In the lab, unstrained LiNbO3 (R3c) shows a volume of 10.62 Å³/atom (300 K, diffraction).
Q: What does PET-OMat-S (machine-learned potential) give for LiNbO3 [C2/m] (-0.5% biaxial strain in the (001) plane)?
A: The volume per atom is 13 Å^3/atom.

Experimentally, Ti8C5 (R-3m) has a = 6.115, c = 14.9 Å (trigonal ordered).
Task: estimate the DFT (PBEsol) result for rhombohedral Ti$_{8}$C$_{5}$ [R$\bar{3}$m].
Answer: a-axis length 6.075 Å, c 14.73 Å, mass density 4.689 g/cm³, mean nearest-neighbour distance 2.097 Å, smallest first-neighbour distance of titanium 2.087 Å and d$_{max}$ from Ti to its first coordination shell 2.145 Å

Task: estimate the PET-MAD-S 1.6 (machine-learned potential) result for trigonal InAlP$_{2}$ [P3m1] (under biaxial strain of +2% in the (11$\bar{2}$0) plane, other dimensions fixed).
Answer: ΔE vs. the undeformed cell 9.744 meV/atom and avg. in-plane stress (+ = tension) 3.236 GPa

Task: estimate the EAM (force field) result for AgAu2 [Immm] (-3% biaxial strain in the (001) plane) (remark: without LO-TO splitting).
Answer: top zone-centre optical mode 146 cm⁻¹

Task: estimate the rev-vdW-DF2 result for trigonal Sn$_{7}$SiC$_{8}$ [P3m1].
Answer: volume per atom 16 Å^3/atom

Task: estimate the DFT (PBE) result for Cd2ZnS2Se [Imm2] (-2.4% biaxial strain in the (010) plane, other dimensions held).
Answer: ΔE vs. the undeformed cell 12.99 meV/atom and avg. in-plane stress (+ = tension) -3.322 GPa

Task: estimate the DFT (r2SCAN) result for a nanosheet of ZrSnS$_{4}$ (+0.8% in-plane uniaxial strain perpendicular to the shortest lattice vector).
Answer: lateral strain ε$_{lat}$ (in-plane) -0.157 %

Q: What does DFT (r2SCAN) give for TaVC [P3m1]?
A: The volume per atom is 12 Å^3/atom.

In experiments on unstrained La2Zr2O7 (Fd-3m), the volume is 14.35 Å³/atom (diffraction).
Q: What does DFT (PBEsol) give for lanthanum zirconate pyrochlore (under uniaxial strain of -3% in the [110] direction)?
A: The volume per atom is 14 Å^3/atom.

Q: What does DFT (PBE) give for GeSi7 [P-4m2] (-3% biaxial strain in the (001) plane, other dimensions held)?
A: The mean nearest-neighbour distance is 2.332 Å, the smallest first-neighbour distance of silicon is 2.325 Å and the d$_{max}$ from Si to its first coordination shell is 2.366 Å.

In experiments on HfO2 (phase not stated) at ambient pressure, the static permittivity is 25 (298 K).
Task: estimate the DFT (PBE) result for rutile hafnium oxide (under 12 GPa).
Answer: total (electronic + ionic) dielectric constant 24

Task: estimate the PET-OMat-S (machine-learned potential) result for tetragonal GeSiO$_{4}$ [I4$_{1}$md] (under uniaxial strain of +2.25% in the [001] direction).
Answer: volume per atom 9 Å^3/atom